First-principles data

## VNbC2 (P-6m2), S substituting for C, 1 in 18
GGA-PBEsol results
density of states within about 0.4 eV of the Fermi level: 0.739 states/eV per atom

## sinoite (Si2N2O), (010) surface plane, 11.1 Å thick layer
PBE0@PBE results
theoretical band gap: 5.2 eV

## Ti2N2O (Cmc21, #36)
MACE-MPA-0 (machine-learned potential) results
shear modulus (Hill average): 25.72 GPa
Young's modulus (Hill average): 68.74 GPa
Poisson's ratio (Hill average): 0.336
longitudinal speed of sound in a polycrystal: 6.154 km/s
transverse speed of sound in a polycrystal: 3.056 km/s
elastic Debye temperature: 398.3 K

## ZrSeTe (P3m1, #156), neutral selenium monovacancy (V_Se), supercell size: 27 atoms, reference: pure elements
DFT-LDA results
remark: doubtful: it includes the strain energy of another functional's geometry
formation energy: 3.5 eV

## ZrGeO4 (I41/a), (001) surface, 10.5 Å film
GGA-PBEsol results
mean distance to the nearest neighbour: 1.833 Å
distance between the film's outermost nuclei: 9.680 Å
shortest distance between two atoms: 1.777 Å

## CdTe (110) surface, 7.0 Å thick layer
PBEsol+D3(BJ) results
remark: doubtful: it includes the strain energy of another functional's geometry
surface energy: 0.5 J/m²

## Hf4Al2CN (P-3m1), neutral Hf vacancy (next to 3 N), 32-atom cell
GGA-PBEsol results
mean outward shift of the defect site's first shell of neighbours: 0.103 Å
largest shift of a host atom: 0.103 Å

## Zn2SnGeO6 (R3, #146), gallium incorporated on the zinc sublattice (Ga_Zn) (3-fold site), on 1 of 8 sublattice sites
PET-OMat-S+D3(BJ) (machine-learned potential) results
substitution energy: -0.2 eV

## δ-GaSe (P63mc), sheet, 2 layers
r2SCAN+D3(BJ) results
electron effective mass: 0.15 electron masses

## Mo4S3Te5 (Cm, #8), neutral native tellurium interstitial (Te_i), supercell size: 24 atoms, reference: pure elements
DFT-LDA results
remark: doubtful: it includes the strain energy of another functional's geometry
formation energy: 2.2 eV

## beta-V2N (P-31m, #162), neutral boron interstitial (B_i), 27-atom supercell, N-rich conditions
revPBE results
remark: doubtful: it includes the strain energy of another functional's geometry
formation energy: 1.7 eV

## LiBeAs (100) surface (P4/nmm, #129), 9.4 Å thick layer
SCAN results
ionization energy: 4.4 eV

## Sr2HfRuO6 (100) surface (I4/m, #87), 5.6 Å thick layer
MACE-MPA-0 (machine-learned potential) results
surface energy: 1.1 J/m²

## HInO2 (100) surface (Pmn21, #31), 13.3 Å thick layer
r2SCAN+rVV10 results
ionization energy: 6.7 eV

## In3Ga3AsP5 (Cm, #8)
GGA-PBE results
electron effective mass: 0.07 electron masses

## Ga2TeSe (P3m1, #156)
PBE+D3(BJ) results
theoretical widest gap near the Fermi level: 0.338 eV
theoretical gap between filled and empty levels: 0.338 eV
experiment: GaTe0.5Se0.5 (alloy, monoclinic, C2/m): band gap = 1.8 eV (nanostructure, photoluminescence)

## tetragonal scheelite BiVO4 (001) surface, 5.8 Å thick layer
GGA-PBE results
electron affinity: 4.6 eV

## TiTaC2 (110) surface (P4/mmm, #123), 13.3 Å thick layer
optB88-vdW results
density of states within about 0.2 eV of the Fermi level: 0.314 states/eV per atom

## anatase-type ZrO2 (I41/amd), (001) surface, 13.5 Å film
SCAN results
ionization energy: 6.2 eV

## alpha-LiSiNO (100) surface, 13.0 Å thick layer
GGA-PBEsol results
surface energy: 1.7 J/m²

## NbSi2, (0001)-oriented slab, ~9 Å thick, outermost Nb replaced by Cr
r²SCAN results
theoretical band gap: 0.0 eV

## HfZrN2 (C2/m, #12), carbon incorporated on the nitrogen sublattice (C_N) (next to 3 Hf and 3 Zr), x_C = 6.25%
r2SCAN+SOC results
density of states within about 0.4 eV of the Fermi level: 0.297 states/eV per atom

## AuAg3In (R3m), Hg substituting for Au, under +1.5% of biaxial strain in the (0001) plane, 14.3% Hg
GGA-PBEsol results
lattice constant a: 3.024 Å
lattice constant c: 34.44 Å
mean distance from the doped site to its 12 nearest neighbours: 2.964 Å
change in volume per atom: 0.132 %

## InGa4Al3As8 (Pm, #6)
r2SCAN+D3(BJ) results
electron effective mass: 0.09 electron masses

## Ni2CuAl3 (Cmmm, #65), neutral antisite nickel on the copper sublattice (Ni_Cu), supercell size: 24 atoms, reference: pure elements
GGA-PBEsol results
formation energy: -0.9 eV

## Ta2Co (I4/mcm)
PET-MAD-S 1.6 (machine-learned potential) results
volume: 15 Å³ per atom
experiment: volume = 15.49 Å³/atom (diffraction)

## Sb2Se3, neutral antimony monovacancy (V_Sb) (3-fold site) in a sheet, simulation box of 30 atoms
WC results
remark: doubtful
work function: 5.3 eV

## K3NaTeSeO6 (P3, #143)
GGA-PBEsol results
electron effective mass: 1.33 electron masses

## In (I4/mmm), (100) surface, 6.7 Å film
GGA-PBEsol results
remark: doubtful
density of states within about 0.2 eV of the Fermi level: 0.504 states/eV per atom

## SnBiSbTe4, neutral Bi-on-Sb antisite in a sheet, 28-atom cell
HSE03 results
theoretical widest gap near the Fermi level: 0.824 eV
theoretical gap between filled and empty levels: 0.824 eV

## PtPdGe2 (010) surface (Pmc21, #26), 6.3 Å thick layer
GGA-PBE results
mean distance to the nearest neighbour: 2.477 Å
distance between the film's outermost nuclei: 4.832 Å
shortest distance between two atoms: 2.437 Å

## CdAs (001) surface (Pbca, #61), 8.0 Å thick layer
DFT-LDA results
electron affinity: 4.0 eV